Computed values

According to DFT (LDA), MnFe3Co3Pt (space group P4mm, tetragonal) (biaxial ε_∥ = -2%, (001) plane) (remark: not the ground state; doubtful) has a theoretical bandgap of 0.0 eV.
At the revPBE0 level, CrGe2F6 (space group P-1, triclinic) shows a total magnetic moment per atom of 0.4 μB per atom.
According to PET-OMat-S (machine-learned potential), Zn3Sn2Se2Te3 (space group C2/m, monoclinic) has a ΔE_f of -0.3 eV per atom.
At the hybrid DFT (HSE06) level, NaNbO3 (space group P4mm) (+3.6% shear strain between [001] and [110]) (remark: doubtful) shows a harmonic mean of the directional hole effective masses of 1.486 m_0.
In the lab, Ag2Se (P212121) shows a volume of 19.86 Å³/atom (290 K, diffraction). At the DFT (r2SCAN) level, Ag2Se (space group Cmcm) shows a volume per atom of 23 A^3/atom.
According to DFT (r2SCAN), LiZrRhGe (space group F-43m, cubic) has a conduction-band effective mass of 4.24 m_0.
According to DFT (r2SCAN), V3Mo2 (space group R-3m) (+3% uniaxial strain along [11-20], other dimensions held) has an average nearest-neighbor distance of 2.599 Å, a shortest V nearest-neighbour distance of 2.594 Å and a longest V bond length in the first coordination shell of 3.103 Å.
At the PET-OMat-S (machine-learned potential) level, HfMnAuRh (space group F-43m, cubic) shows a minimum optical phonon frequency ω_min at the Γ point (imaginary modes negative) of 62.88 1/cm.